Computed values

Calculations on ZrNbIr2 (space group Amm2) with PET-OMat-S (machine-learned potential) yield a volume per atom of 17.5 A^3/atom.

Calculations on Au7Zn (space group P2/m) (uniaxially strained by +0.75% along [010]) with MACE-MPA-0 (machine-learned potential) yield a volume per atom of 17.8 A^3/atom.

Calculations on Hg4Sn2S5Te (space group P3m1) (at a pressure of 0.5 GPa) with r²SCAN yield a volume per atom of 22.9 A^3/atom.

With GGA-PBEsol, we obtain for Li4MgGeO4 (space group C2/m) (at 5 GPa) a volume per atom of 8.8 A^3/atom.

With PET-MAD-S 1.6 (machine-learned potential), we obtain for Nb6AlSiC4 (space group P-6m2) a volume per atom of 13.3 A^3/atom.

Calculations on InGaAsSb (space group Pmm2) with GGA-PBE yield a volume per atom of 30.1 A^3/atom.

Calculations on MoCoAl4 (space group R-3m) with EAM (force field) (remark: doubtful: it relaxed to a cell whose proportions differ from the given one's by over 8%) yield a volume per atom of 18.4 A^3/atom.

Calculations on zinc-blende GaAs (space group F-43m) (-1% biaxial strain in the (110) plane) with Tersoff (force field) yield a volume per atom of 22.3 A^3/atom. In experiments on unstrained GaAs (F-43m), the volume is 22.59 Å³/atom (diffraction).

With GGA-PBEsol, we obtain for ordered Ta0.6Nb0.4N (space group Amm2) (under biaxial strain of -1% in the (001) plane) a volume per atom of 10.5 A^3/atom.

With GGA-PBEsol, we obtain for CuCr4FeS8 (space group F-43m) a volume per atom of 16.3 A^3/atom. In the lab, it shows a volume of 17.36 Å³/atom (diffraction).

Calculations on ZrNbRu2Si2 (space group Pm) (at 4 GPa) with GGA-PBEsol yield a volume per atom of 14.8 A^3/atom.

Calculations on CrWN2 (space group R-3m) with GGA-PBEsol (remark: not the ground state) yield a volume per atom of 9.3 A^3/atom.